MACE-MPA-0 (machine-learned potential) gives Ti3VMoN5 (R3m) a volume of 9 Å³/atom. rVV10 gives C₂₂H₁₂S₂ (P1) a volume of 10 Å³/atom. In the lab, it shows a volume of 10.47 Å³/atom (93 K, diffraction). PBEsol gives ordered Sn₀.₅Si₃Ge₂.₅C (R3m) a calculated band gap of 0.0 eV. PBEsol predicts that Rb₂IrCl₂Br₄ (I4/mmm) (remark: doubtful: the smearing may have much effect on the result) has a spin polarisation near the Fermi level of -47.56 % and a largest spin moment on one atom of 0.513 μB. HSE06@PBE gives Ba₂LaSbO₆ (R3̄) (-1.5% biaxial strain in the (0001) plane, other dimensions held) a calculated smallest direct gap of 6.210 eV. r2SCAN predicts that Ca₄Bi₃SbO₁₄ (C2/m) has a lattice constant a of 12.97 Å, a lattice constant b of 7.578 Å, a lattice constant c of 7.634 Å, a density of 6.165 g/cm³, a mean distance to the nearest neighbour of 2.104 Å and a β of the conventional cell of 125.5 °. AM05+SOC gives Pt₂CoNi₉ (P4/mmm) a density of states within about 0.4 eV of the Fermi level of 1.498 states/eV per atom, a largest spin moment on one atom of 1.804 μB and a largest orbital moment on one atom, in size of 0.096 μB. r2SCAN predicts that iron digermanide (FeGe₂) (I4/mcm) has a volume of 14 Å³/atom. r2SCAN predicts that FeCo₄Si (C2/m) has a net moment of 1.4 μB/atom. HSE06 gives LaIrCoSi₂ (I4̄m2) a calculated band gap of 0.0 eV. GLLB-SC predicts that LiCd2GaS4 (I-4) has a mean electron mass of 0.25 m_e. r2SCAN predicts that Cs₂USe₄ (I4/mmm) has a mean electron mass of 0.74 m_e.